First-principles data

With DFT-HSE06, we obtain for ZrS (P4/nmm, #129) (+1.5% (110) biaxial strain) a computed VBM–CBM gap of 0.00 eV. Measurements on unstrained ZrS (NaCl type, Fm-3m) find a band gap of 0 eV (a metal, no gap).

With PBEsol+D3(BJ), we obtain for CaS2C2O6F6 (R-3, #148) an electron effective mass of 1.04 m0.

With vdW-DF-cx, we obtain for NaLi2Y3S6 (C2/m, #12) a computed smallest valence-to-conduction band gap at the same k-point of 2.416 eV.

Calculations on Bi2O2Se (I4/mmm, #139) (under +0.75% shear between [001] and [100]) with DFT-HSE06 yield an electron effective mass of 0.19 m0. Measurements on unstrained Bi2O2Se (I4/mmm) find an electron mass of 0.37 m_e (along c).

With mBEEF, we obtain for B5PAs2Sb2 (Imm2, #44) a directional harmonic mean hole mass ⟨1/m_h*⟩⁻¹ of 0.241 m0.

With PET-OMAD-S (machine-learned potential), we obtain for In4Sn4SbAs3 (P-43m, #215) a mean atomic volume of 28.7 Å³/atom.

With GW (G₀W₀@HSE06), we obtain for K4Na2SbBi (P-6m2) (-2.4% uniaxial strain along [1-100]) a computed smallest valence-to-conduction band gap at the same k-point of 0.870 eV.

Calculations on Pd6PTe2 (I4mm) with HSE12 yield a mean density of states in a window of roughly ±0.2 eV centred on E_F of 0.316 states/eV per atom.